Calculated properties

compound & symmetry & case & theory & remark & result & expt. \\
\hline
AgNiPBr & R3m, #160 & at 4.5 GPa & PET-OMAD-S (machine-learned potential) & - & volume 16.8 Å³/atom & - \\
titanium chromium carbide TiCrC$_{2}$ & P4/mmm, #123 & - & SevenNet-0 (machine-learned potential) & - & volume 9.3 Å³/atom & - \\
intermetallic MgTb$_{4}$Ni & F$\bar{4}$3m, #216 & - & DFT-PBE & - & volume 26.5 Å³/atom & - \\
CaRuO3 & Pm-3m & on the lattice of SrRuO3 & DFT-HSE06 & - & largest spin moment on one atom 1.143 μB & - \\
barium strontium zirconium oxide BaSrZr$_{2}$O$_{6}$ & Amm2, #38 & +3.6% biaxial strain in the (001) plane, other dimensions held & HSE06@PBE & - & computed band gap 4.86 eV & - \\
intermetallic Ni$_{3}$Cu$_{5}$ & P2/m, #10 & +1.5% biaxial strain in the (010) plane, other dimensions held & DFT-PBE & - & energy relative to the unstrained cell 5.303 meV/atom; mean in-plane stress, positive in tension 5.036 GPa & - \\
Sb$_{2}$S$_{3}$ & R$\bar{3}$m, #166 & -0.5% biaxial strain in the (0001) plane & PBE+D3(BJ) & - & energy relative to the unstrained cell 0.402 meV/atom; mean in-plane stress, positive in tension -0.554 GPa & - \\
scandium oxide Sc$_{2}$O$_{3}$ & Fdd2, #43 & - & DFT-PBEsol & - & volume 11.0 Å³/atom & Sc2O3 (Ia-3): volume = 11.92 Å³/atom (diffraction) \\
ordered Sc$_{0.5}$Ga$_{0.5}$N & R$\bar{3}$m, #166 & - & SevenNet-0 (machine-learned potential) & - & volume 10.6 Å³/atom & - \\
lithium copper aluminum oxide LiCu$_{3}$Al$_{4}$O$_{8}$ & C2, #5 & -1% biaxial strain in the (010) plane & rigid-ion Morse (force field) & - & volume 9.6 Å³/atom & - \\
BiGaO3 & C2/m & - & MACE-MPA-0 (machine-learned potential) & without LO-TO splitting & highest zone-center phonon frequency 618 cm-1 & - \\
intermetallic FePdPt$_{2}$ & P4/mmm, #123 & - & DFT (LDA) & not the ground state & net magnetic moment 1.03 μB/atom & - \\
LiCuInGaO$_{4}$ & P3m1, #156 & - & DFT-PBEsol & doubtful: it includes the strain energy of another functional's geometry & formation energy -1.49 eV/atom & - \\
WMoS$_{2}$Se$_{2}$ & P3m1, #156 & at 2 GPa & PET-MAD-S 1.6+D3(BJ) (machine-learned potential) & - & volume 18.4 Å³/atom & - \\
Al & Fm-3m & - & AM05 & - & volume 16.1 Å³/atom & volume = 16.60 Å³/atom (diffraction) \\
TiSSe & - & two-dimensional (2D) nanosheet, -1.2% biaxial strain in its plane & BLYP & - & density of states within about 0.2 eV of the Fermi level 0.186 states/eV per atom; energy relative to the unstrained cell 2.782 meV/atom; mean in-plane stress, positive in tension -1.048 N/m & - \\
Li6CdCl8 & Fm-3m & - & PBE0 & - & computed smallest direct gap 6.499 eV & - \\
AlPS$_{4}$ & I222, #23 & +2.4% biaxial strain in the (001) plane, other dimensions held & r2SCAN+D3(BJ) & - & mean distance to the nearest neighbour 2.091 Å; shortest distance from S to its first shell of neighbours 2.056 Å; longest distance from S to its first shell of neighbours 2.267 Å & - \\
barium strontium tantalum oxide BaSrTa$_{2}$O$_{6}$ & Amm2, #38 & - & DFT-r2SCAN & doubtful: it includes the strain energy of another functional's geometry & formation energy -2.97 eV/atom & - \\
RuAl & R-3m & - & DFT-PBEsol & - & volume 13.8 Å³/atom & RuAl (Pm-3m): volume = 13.39 Å³/atom (diffraction) \\
ordered Hf$_{0.5}$Zr$_{0.5}$O$_{2}$ & C2/m, #12 & - & DFT-r2SCAN & - & computed band gap 5.23 eV & - \\
In$_{2}$Si$_{2}$O$_{7}$ & C2/m, #12 & -1.2% uniaxial strain along [100] & DFT-PBEsol & - & lattice constant a 6.554 Å; lattice constant b 8.691 Å; lattice constant c 4.751 Å; density 5.000 g/cm³; mean distance to the nearest neighbour 1.723 Å; shortest distance from Si to its first shell of neighbours 1.616 Å & In2Si2O7 (C2/m): a = 6.626, b = 8.604, c = 4.707 Å (single crystal, 300 K, single-crystal X-ray diffraction, on the paper's own axes); unstrained In2Si2O7 (C2/m): density = 5112 kg/m³ \\
TiSF$_{2}$ & P4/mmm, #123 & on the lattice of HfSF2 & DFT-r2SCAN & - & elastic constant C44 35.44 GPa; longitudinal speed of sound in a polycrystal 6.516 km/s; transverse speed of sound in a polycrystal 4.202 km/s; elastic Debye temperature 500.6 K & - \\
SiGe & P3m1 & +0.75% uniaxial strain along [0001] & GFN1-xTB (tight binding) & without LO-TO splitting & highest zone-center phonon frequency 423 cm-1 & Si0.5Ge0.5 (diamond-type random alloy, Fd-3m): highest zone-centre phonon = 490 cm⁻¹ (film, 300 K, Raman scattering) \\
cubic GaSb & - & - & PW91 & without LO-TO splitting & highest zone-center phonon frequency 210 cm-1 & highest zone-centre phonon = 225.6 cm⁻¹ (zinc blende, Raman scattering) \\
lead tin iodide PbSnI$_{6}$ & R3, #146 & - & r2SCAN+D3(BJ) & - & computed smallest direct gap 0.898 eV & - \\
platinum copper arsenide PtCu$_{3}$As$_{2}$ & P$\bar{4}$m2, #115 & +4.5% shear strain between [001] and [110] & DFT (LDA) & - & density of states within about 0.2 eV of the Fermi level 0.381 states/eV per atom; energy relative to the unstrained cell 0.978 meV/atom & - \\
Au2CuInSn4 & P2/m & - & DFT-r2SCAN & - & lattice constant a 5.506 Å; lattice constant b 4.339 Å; lattice constant c 7.949 Å; density 9.220 g/cm³; mean distance to the nearest neighbour 2.751 Å; β of the conventional cell 96.76 ° & - \\
LiCo3Pt4O12 & Im-3 & - & PBE+U & - & formation energy -1.09 eV/atom & - \\
rocksalt InN & - & -1.6% uniaxial strain along [001] & MACE-MPA-0 (machine-learned potential) & without LO-TO splitting & highest zone-center phonon frequency 280 cm-1 & InN (F-43m): highest zone-centre phonon = 457 cm⁻¹ (film, Raman scattering) \\
InAl4N5 & R-3m & - & DFT-PBEsol & - & shear modulus (Hill average) 178.2 GPa; Young's modulus (Hill average) 429.2 GPa; elastic constant C11 514.6 GPa; elastic constant C12 127.9 GPa; elastic constant C13 76.66 GPa & - \\
hexagonal LaBr$_{3}$ & - & - & DFT-PBE & - & volume 32.3 Å³/atom & volume = 30.98 Å³/atom (diffraction) \\